DFT results

pre-perovskite TiPbO₃, under biaxial strain of -1.5% in the (001) plane
functional: PBE
volume: 14.9 Å³/atom
experiment: unstrained TiPbO3 (I4/m): volume 14.65 Å³/atom (293 K, diffraction)

CrAu4 [I4/m]
functional: PBEsol
net magnetic moment: 0.76 μB/atom

Mo₂Sn₂SSe₇ [#156]
functional: rev-vdW-DF2
volume: 22.8 Å³/atom

RuCuAl4 [P4/nmm], -1% biaxial strain in the (001) plane
functional: PBE
lowest optical phonon at the zone centre (negative if imaginary): 47.12 cm⁻¹